PET-OMAD-S (machine-learned potential) run on orthorhombic BaCaSiBi (Pmmm, No. 47) finished: volume per atom = 29.7 Å³ per atom
SevenNet-0+D3(BJ) (machine-learned potential) run on LiInSn2O6 (R3) finished: volume per atom = 11.9 Å³ per atom
r2SCAN run on 312 MAX phase Ti3C2Ge finished: volume per atom = 12.3 Å³ per atom
PBEsol run on dhcp Pd finished: volume per atom = 14.6 Å³ per atom; vs observed: Pd (Fm-3m): volume 14.71 Å³/atom (diffraction)
PBEsol run on orthorhombic AuNiRuV (Pmmm, No. 47) finished: volume per atom = 13.2 Å³ per atom
SevenNet-0 (machine-learned potential) run on tetragonal CuWNbTa (P4mm, No. 99) finished: volume per atom = 16.3 Å³ per atom
LDA run on orthorhombic PdTa2Si2 (Immm, No. 71) finished: volume per atom = 14.6 Å³ per atom
r2SCAN+rVV10 run on trigonal Ge2SSe3 (P-3m1, No. 164) finished: volume per atom = 22.2 Å³ per atom
LAK run on inverse perovskite InTi3N finished: volume per atom = 15.2 Å³ per atom
HSE06 run on orthorhombic Pd2LaAs2 (Fmmm, No. 69) finished: volume per atom = 19.3 Å³ per atom
optPBE-vdW run on zincblende BeS, (111) in-plane biaxial strain of -1% finished: volume per atom = 14.4 Å³ per atom
r2SCAN+rVV10 run on tetragonal CuPt3 (I4/mmm, No. 139) finished: volume per atom = 14.3 Å³ per atom